Simulation summary

r2SCAN+U gives AsO10V3 (P-4) a calculated smallest direct band-gap energy Eg,dir of 2.41 eV.
r²SCAN predicts that chalcopyrite LISe has a calculated smallest direct band-gap energy Eg,dir of 2.12 eV. Experiment gives LiInSe2 (Pna21) a band gap of 2.83 eV (300 K, UV-vis-NIR transmission).
HSE gives ordered Hg0.75Zn0.25Te (I-42m) a calculated smallest direct band-gap energy Eg,dir of 0.47 eV.
HSE06+D3 predicts that ordered ZnTe0.2Se0.8 (I-4m2) has a calculated smallest direct band-gap energy Eg,dir of 2.17 eV, a calculated energy gap including spin-orbit interaction of 1.94 eV, a calculated density of 5.50 g/cm^3 and an energy relative to the most stable decomposition products of 13 meV/atom.
HSE gives CsCuSe4Y2 (Cmcm) a calculated smallest direct band-gap energy Eg,dir of 1.94 eV.
r²SCAN predicts that half-Heusler TiIrSb (F-43m) has a calculated smallest direct band-gap energy Eg,dir of 1.94 eV. Experiment gives it a smallest direct gap of 2.4 eV (powder, diffuse reflectance).
HSE predicts that CdGeRb2Te4 (I-42m) has a calculated smallest direct band-gap energy Eg,dir of 1.56 eV and a calculated energy gap including spin-orbit interaction of 1.04 eV.
r2SCAN+rVV10 gives ZrIrBi (F-43m) a calculated smallest direct band-gap energy Eg,dir of 0.63 eV.
HSE gives ordered MgSe0.2S0.8 (I4/mmm) a calculated smallest direct band-gap energy Eg,dir of 3.66 eV.
HSE gives TlDySe2 (R-3m) (remark: 4f levels left out) a calculated smallest direct band-gap energy Eg,dir of 2.54 eV.
HSE gives strontium selenite (P2_1/m) a calculated smallest direct band-gap energy Eg,dir of 5.15 eV.
r²SCAN predicts that Ba2O5S (Ibam) has a calculated smallest direct band-gap energy Eg,dir of 3.47 eV.
r2SCAN+U gives murdochite-type Ni6MnO8 (Fm-3m) a calculated smallest direct band-gap energy Eg,dir of 2.72 eV.
HSE predicts that C16H10N2 (P21/c) has a calculated smallest direct band-gap energy Eg,dir of 2.80 eV.
HSE predicts that Sb2Se2Te (R3m) has a calculated smallest direct band-gap energy Eg,dir of 0.64 eV.
HSE gives O11Se2V2 (C2/c) a calculated smallest direct band-gap energy Eg,dir of 3.80 eV and a calculated energy gap including spin-orbit interaction of 3.80 eV.
HSE predicts that RbGeI3 (Pm-3m) has a calculated smallest direct band-gap energy Eg,dir of 0.77 eV.
HSE gives AgCl5V (C2/c) a calculated smallest direct band-gap energy Eg,dir of 2.14 eV, a calculated density of 2.01 g/cm^3 and an energy relative to the most stable decomposition products of 32 meV/atom.
HSE predicts that chalcopyrite As2BeSi has a calculated smallest direct band-gap energy Eg,dir of 1.66 eV and a calculated energy gap including spin-orbit interaction of 1.56 eV.
HSE gives Cs2TeSe4 (C2/m) a calculated smallest direct band-gap energy Eg,dir of 1.88 eV and a calculated energy gap including spin-orbit interaction of 1.63 eV.
HSE gives barium zinc oxysulfide (Cmcm) a calculated smallest direct band-gap energy Eg,dir of 3.69 eV and a calculated energy gap including spin-orbit interaction of 3.40 eV. When it is measured, the band gap is 3.9 eV (powder, diffuse reflectance).
HSE gives α-trimanganese tetroxide a calculated smallest direct band-gap energy Eg,dir of 2.95 eV, a calculated density of 4.83 g/cm^3 and an energy relative to the most stable decomposition products of -70 meV/atom. When it is measured, the density is 4.8 g/cm³ (hausmannite, artificial oxide, specific gravity).
HSE gives CsF7Sc2 (Cmmm) a calculated smallest direct band-gap energy Eg,dir of 8.26 eV.
HSE gives yttrium oxytelluride (I4/mmm) a calculated smallest direct band-gap energy Eg,dir of 3.06 eV.